Simulation summary

C3 N6 Y2 (C2/m) by DFT (LDA) => calculated widest gap near the Fermi level 2.321 eV, calculated gap between filled and empty levels 2.321 eV
CsLiTlBi (R3m) by DFT-PBEsol => volume 36.2 Å³/atom
B4 Cr3 Mo1 (Cm) by DFT-r2SCAN => mean distance from Cr to its 7 nearest neighbours 2.220 Å, mean distance from Mo to its 7 nearest neighbours 2.256 Å
Bi1 Cl6 Li2 Rb1 (R-3), (11-20) surface plane, 9.9 Å film by EV93 (remark: doubtful: the cell's symmetry or starting geometry may have kept it from a lower structure) => ionization potential 6.72 eV
Cs1 F5 K1 Mo1 O1 (Imm2) by DFT-PBEsol (remark: doubtful: the cell and its end members may not have kept one structure) => energy of mixing from Cs2MoOF5 and K2MoOF5 in the I4mm structure 8.015 meV/atom
HfTi3P2 (I4mm), (100) surface, 3.6 Å film by DFT-r2SCAN => density of states within about 0.2 eV of the Fermi level 1.153 states/eV per atom
Sn7 Y3 (Cmmm), (100) surface plane, 8.7 Å film by r²SCAN+rVV10 => surface energy 0.92 J/m2
Co1 Cr1 Ti2 (P4/mmm), (110) surface plane, 10.4 Å film by DFT-PBEsol => calculated band gap 0.00 eV
Co3 Cu1 Ni3 (P63/m) by PBEsol+DMFT => largest lasting moment of a d shell in the paramagnet 1.071 μB, largest instantaneous moment of a d shell 1.681 μB, mass enhancement of the quasiparticles 2.645
triclinic niobium trisulfide, germanium atom occupying a sulfur lattice site (site 4 of 6), 1 in 24 by TASK => calculated widest gap near the Fermi level 0.512 eV, calculated gap between filled and empty levels 0.512 eV [expt.: undoped NbS3 (P-1): band gap 1.0 eV (photoconduction edge)]
Na9 Ta2 Te12 V1 (P3m1) by DFT-r2SCAN => volume 32.0 Å³/atom
Ca2LaYAl4Si4 (C2/m) by SevenNet-0 (machine-learned potential) => bulk modulus 54 GPa
ordered Ga0.8Al0.2P0.4As0.6 (P1) by DFT-r2SCAN => lattice constant a 3.949 Å, lattice constant b 5.578 Å, lattice constant c 10.44 Å
Ir2 Pt1 Ti3 (P4/mmm), (101) surface plane, 11.1 Å film by rev-vdW-DF2 (remark: doubtful: it includes the strain energy of another functional's geometry) => surface energy 2.60 J/m2
Rh2Pd7 (P-31m), (10-10) surface, 8.2 Å film by DFT-PBEsol => density of states within about 0.2 eV of the Fermi level 2.063 states/eV per atom
CaLaCo4As4 (P4/mmm), (101) surface, 3.7 Å film by DFT-r2SCAN (remark: doubtful) => surface energy 0.98 J/m2